Task: estimate the DFT (r2SCAN) result for Hf3PtRu2 [P4/mmm].
Answer: volume 17.3 Å³ per atom

Task: estimate the DFT-PBEsol result for Ti2NbV2Fe [C2/m] (-4.5% biaxial strain in the (100) plane).
Answer: lowest optical phonon at the zone centre (negative if imaginary) 123.7 cm⁻¹

Task: estimate the DFT-PBEsol result for BaPb3S6Sr2 [C2/m].
Answer: electron effective mass 0.27 electron masses

As measured, BiCrO3 (C2/c) has an ordered moment of 2.55 μB (for Cr, by neutron diffraction).
Q: What does WC give for bismuth chromite (BiCrO3) [R-3c] (remark: not the ground state)?
A: The largest spin moment on one atom is 2.640 μB.